compound  space group  case  theory  result  experimental value
CdAgCuGeSe2Te2  #1  +1% uniaxial strain along [010]  HSE06 hybrid DFT  computed smallest direct gap 0.660 eV  -
InTlCl6  #5  -3.6% biaxial strain in the (001) plane  DFT-LDA  computed smallest direct gap 2.506 eV  -
PdTl2F3I  #38  on the lattice of Cs2PdF3I  HSEsol  computed smallest direct gap 2.080 eV  -
C4H10Se  #1  +0.5% biaxial strain in the (010) plane  DFT-LDA  computed smallest direct gap 3.908 eV  -
tetragonal TiCaO3 perovskite  -  +2.4% uniaxial strain along [100]  GW (G₀W₀@r2SCAN)  computed smallest direct gap 3.910 eV  unstrained TiCaO3 (orthorhombic perovskite, Pnma): smallest direct gap = 3.5 eV (Gamma-Gamma, approximate)
Ga5InP2As4  #6  +2.4% biaxial strain in the (001) plane  DSH  computed smallest direct gap 1.145 eV  -
hexagonal close-packed Kr  -  -  DD-r2SCANH  computed smallest direct gap 11.74 eV  Kr (solid, Fm-3m): band gap = 11.7 eV (from Wannier series limit, n=2 and 3 lines, optical exciton series)
Al2AgLiSe4  #82  on the lattice of LiAgGa2Se4  HSE06 hybrid DFT  computed smallest direct gap 3.135 eV; Voigt–Reuss–Hill shear modulus 20.01 GPa; Young's modulus E in the Hill approximation 52.22 GPa; elastic stiffness c11 63.10 GPa; elastic stiffness c12 32.45 GPa; elastic stiffness c13 37.52 GPa  -
Ga2In4P5As  #156  +4.5% uniaxial strain along [1-100]  GW (G₀W₀@HSE06)  computed smallest direct gap 0.846 eV  -
C14H8Se2  #14  at 6 GPa  DD-r2SCANH  computed smallest direct gap 3.544 eV  -
Tl3RbI4  #65  -  HSE06 hybrid DFT  computed smallest direct gap 3.148 eV; Voigt–Reuss–Hill shear modulus 5.67 GPa; Young's modulus E in the Hill approximation 14.83 GPa; Voigt-Reuss-Hill Poisson ratio ν_VRH 0.307; longitudinal wave speed c_L in a polycrystal 1.946 km/s; S-wave velocity of the polycrystalline material 1.027 km/s  -
Ba2KRbSb2  #187  -  GGA-PBEsol  computed smallest direct gap 0.496 eV  -
PbHfSn2O6  #146  -  TM  computed smallest direct gap 1.199 eV  -
SnPSe  #52  -3% biaxial strain in the (001) plane, other dimensions held  N12-SX  computed smallest direct gap 2.259 eV  -
PbMg2As2O8  R-3  on the lattice of BaMg2As2O8  GGA-PBEsol  computed smallest direct gap 3.612 eV  -
CH6BF4N3  #160  at 3 GPa  HSE06+D3  computed smallest direct gap 7.431 eV; harmonic mean of the directional hole effective masses 2.957 m₀  CH6BF4N3 (R3m) at ambient pressure: optical gap = 6.42 eV (UV transmission cut-off edge)